{"compound": "CaFeNiSi2", "space_group": "I-4m2", "system": "(100) surface, 5.8 Å film", "method": "DFT-r2SCAN", "net magnetic moment μ [μ_B/atom]": 0.45}
{"compound": "LaCoSb2", "space_group": "P4/nmm, tetragonal", "method": "DFT-r2SCAN", "net magnetic moment μ [μ_B/atom]": 0.33}
{"compound": "VSnS4", "space_group": "C2/m, monoclinic", "system": "atomically thin sheet, layer count 1", "method": "DFT (LDA)", "net magnetic moment μ [μ_B/atom]": 0.11}
{"compound": "CaMnCl6", "space_group": "C2, monoclinic", "system": "atomically thin sheet, layer count 1", "method": "DFT-HSE06", "net magnetic moment μ [μ_B/atom]": 0.38}
{"compound": "Cs2KNiF6", "space_group": "Fm-3m, cubic", "system": "(110) surface plane, 9.4 Å thin film", "method": "WC", "net magnetic moment μ [μ_B/atom]": 0.13}
{"compound": "Ti2FeCoSb2", "space_group": "I-42d, tetragonal", "system": "(110) surface plane, 8.3 Å thin film", "method": "GAM", "net magnetic moment μ [μ_B/atom]": 0.16}
{"compound": "Nb2VC2", "system": "(001) film, about 11 Å thick (on the ordered crystal's own axes), with Cr for the outermost V", "method": "DFT-r2SCAN", "net magnetic moment μ [μ_B/atom]": 0.37}
{"compound": "Co2PtNi4", "space_group": "Imm2, orthorhombic", "system": "(010) surface plane, 8.7 Å thin film", "method": "DFT-PBEsol", "net magnetic moment μ [μ_B/atom]": 0.96}
{"compound": "Y2CoSi2", "space_group": "C2/m, monoclinic", "method": "DFT-PBEsol", "net magnetic moment μ [μ_B/atom]": 0.03}
{"compound": "Co2Al3", "space_group": "I4/mmm, tetragonal", "system": "(001) surface plane, 14.1 Å thin film", "method": "HISS", "net magnetic moment μ [μ_B/atom]": 0.28}
{"compound": "Co5Cu2", "space_group": "C2/m, monoclinic", "method": "DFT-r2SCAN", "net magnetic moment μ [μ_B/atom]": 1.31}
{"compound": "corundum-type V2O3", "space_group": "R-3c", "method": "TM", "net magnetic moment μ [μ_B/atom]": 0.80}
{"compound": "SrAuBi2", "system": "thin (100)-oriented layer, slab thickness of about 7 Å, indexed in the ordered cell, Sr atoms nearest the surface replaced with Eu", "method": "DFT-HSE06", "net magnetic moment μ [μ_B/atom]": 1.22}
{"compound": "MgRuO4", "system": "thin (001)-oriented layer, t_film ≈ 8 Å, surface ∥ parent {101}_tet, Se replacing the outermost O", "method": "DFT-PBEsol", "remark": "doubtful: the cells may be in different spin or electronic states, so their differences needn't come from the stated change", "net magnetic moment μ [μ_B/atom]": 0.18}
{"compound": "Rb2MnF5", "space_group": "P4/mmm, tetragonal", "method": "optB88-vdW+U+SOC", "remark": "not the ground state", "net magnetic moment μ [μ_B/atom]": 0.50}
{"compound": "Cr6N2AsP", "space_group": "I-42m, tetragonal", "method": "HSE12", "net magnetic moment μ [μ_B/atom]": 0.78}
{"compound": "Sr4MnRe3Si4", "space_group": "I-42m, tetragonal", "method": "DFT-r2SCAN", "remark": "not the ground state", "net magnetic moment μ [μ_B/atom]": 0.44}
{"compound": "PtCuAl", "system": "thin (110)-oriented layer, ≈8 Å thick, Cu → Co substitution at the outermost Cu sites", "method": "DFT-PBEsol", "net magnetic moment μ [μ_B/atom]": 0.29}
{"compound": "DyCu2Si2", "space_group": "I4/mmm, tetragonal", "method": "SOGGA", "net magnetic moment μ [μ_B/atom]": 0.94}
{"compound": "Mg2MnPd3", "space_group": "P-3m1, trigonal", "method": "DFT-PBEsol", "remark": "not the ground state", "net magnetic moment μ [μ_B/atom]": 0.72}
{"compound": "CaCu3Si4O12", "space_group": "Im-3, cubic", "method": "DFT (LDA)", "net magnetic moment μ [μ_B/atom]": 0.15}
{"compound": "Mo2Zn", "system": "thin (10-10)-oriented layer, roughly 12 Å in thickness, a {211} face of the cubic parent, outermost molybdenum substituted with niobium", "method": "DFT-HSE06", "net magnetic moment μ [μ_B/atom]": 0.07}
{"compound": "Fe2PdNi6", "system": "thin (001)-oriented layer, ~7 Å thick, indexed on the ordered crystal's axes", "method": "DFT-HSE06", "remark": "doubtful: the cells may be in different spin or electronic states, so their differences needn't come from the stated change", "net magnetic moment μ [μ_B/atom]": 1.34}
{"compound": "VAlO3", "space_group": "P2_1/m, monoclinic", "method": "HISS", "remark": "not the ground state", "net magnetic moment μ [μ_B/atom]": 0.40}
{"compound": "YScMn2CSi2", "space_group": "Cm", "system": "(010) surface, 7.4 Å film", "method": "r2SCAN+rVV10", "net magnetic moment μ [μ_B/atom]": 0.72}
{"compound": "Mn2IrCo2AuAl2", "space_group": "P-4m2, tetragonal", "method": "DFT-r2SCAN", "net magnetic moment μ [μ_B/atom]": 1.25}
{"compound": "UCoAl", "space_group": "P-62m, hexagonal", "system": "(10-10) surface plane, 5.6 Å thin film", "method": "DFT-r2SCAN", "remark": "doubtful", "net magnetic moment μ [μ_B/atom]": 0.69}
{"compound": "RbGdTe4", "space_group": "P4/nbm, tetragonal", "system": "(100) surface plane, 13.5 Å thin film", "method": "DFT-HSE06", "net magnetic moment μ [μ_B/atom]": 1.17}
{"compound": "cubic perovskite SrFeO3", "space_group": "Pm-3m", "method": "DFT (LDA)", "net magnetic moment μ [μ_B/atom]": 0.69, "measured": "saturation moment per atom = 0.7 μB (in a saturating field, 4 K, pulsed-field magnetization along [111])"}
{"compound": "quaternary Heusler TiFeCoSn", "system": "(110) surface plane, 8.5 Å thin film", "method": "DFT-PBEsol", "remark": "doubtful", "net magnetic moment μ [μ_B/atom]": 0.01}
{"compound": "FePt2Ni", "space_group": "I-4m2, tetragonal", "system": "(100) surface plane, 3.7 Å thin film", "method": "DFT-PBEsol", "net magnetic moment μ [μ_B/atom]": 1.18}
{"compound": "CaCoF4", "space_group": "I41/a", "system": "(001) surface, 10.9 Å film", "method": "DFT (LDA)", "net magnetic moment μ [μ_B/atom]": 0.50}